Computed values

PBEsol gives ilmenite-type lithium tantalate (remark: without LO-TO splitting) a highest-frequency Γ mode without LO–TO splitting of 777 cm⁻¹.
PET-MAD-S 1.6 (machine-learned potential) predicts that In3Al3PAs5 in #8 (remark: without LO-TO splitting) has a highest-frequency Γ mode without LO–TO splitting of 385 cm⁻¹.
SevenNet-l3i5 (machine-learned potential) predicts that the indium aluminum gallium sulfide In4Al3GaS12 in #146 (remark: without LO-TO splitting) has a highest-frequency Γ mode without LO–TO splitting of 346 cm⁻¹.
PET-OMAD-S (machine-learned potential) predicts that LaAg3Si2 in P6/mmm (remark: without LO-TO splitting) has a highest-frequency Γ mode without LO–TO splitting of 288 cm⁻¹.
SevenNet-0 (machine-learned potential) gives the iron cobalt boride FeCoB2 in #38 (remark: without LO-TO splitting) a highest-frequency Γ mode without LO–TO splitting of 687 cm⁻¹.
SevenNet-l3i5 (machine-learned potential) predicts that Sc4O3S3 in #10 (remark: without LO-TO splitting) has a highest-frequency Γ mode without LO–TO splitting of 475 cm⁻¹.
Experiment gives Si0.5Ge0.5 (diamond-type random alloy, Fd-3m) a highest zone-centre phonon of 490 cm⁻¹ (film, 300 K, Raman scattering). LDA gives zincblende SiGe in #216 (-1% [111] uniaxial strain) (remark: without LO-TO splitting) a highest-frequency Γ mode without LO–TO splitting of 422 cm⁻¹.
r2SCAN gives WMo2 in P-3m1 (+1.2% biaxial strain in the (0001) plane) (remark: without LO-TO splitting) a highest-frequency Γ mode without LO–TO splitting of 232 cm⁻¹.
EAM (force field) gives CoPdPt in P3m1 (remark: without LO-TO splitting) a highest-frequency Γ mode without LO–TO splitting of 248 cm⁻¹.
PBEsol predicts that the hafnium zirconium titanium oxide Hf2ZrTiO8 in #21 (biaxially strained by +1.5% in the (001) plane) (remark: without LO-TO splitting) has a highest-frequency Γ mode without LO–TO splitting of 814 cm⁻¹.
PBE gives BaSi in Cmcm (at 1.5 GPa) (remark: without LO-TO splitting) a highest-frequency Γ mode without LO–TO splitting of 340 cm⁻¹.
r2SCAN predicts that the scandium indium nitride Sc2InN3 in #123 (+4.5% [001] uniaxial strain) (remark: without LO-TO splitting) has a highest-frequency Γ mode without LO–TO splitting of 575 cm⁻¹.
SevenNet-0 (machine-learned potential) gives the barium silver selenide BaAg2Se2 in #139 (biaxially strained by +2% in the (001) plane) (remark: without LO-TO splitting) a highest-frequency Γ mode without LO–TO splitting of 138 cm⁻¹.
PBE+D3(BJ) predicts that the scandium indium telluride ScInTe3 in #156 (remark: without LO-TO splitting) has a highest-frequency Γ mode without LO–TO splitting of 288 cm⁻¹.
MACE-MPA-0 (machine-learned potential) gives IrNi3Ge2Si2 in #6 (remark: without LO-TO splitting) a highest-frequency Γ mode without LO–TO splitting of 381 cm⁻¹.
MACE-MPA-0 (machine-learned potential) gives TiMoN2 in P-3m1 (remark: without LO-TO splitting) a highest-frequency Γ mode without LO–TO splitting of 547 cm⁻¹.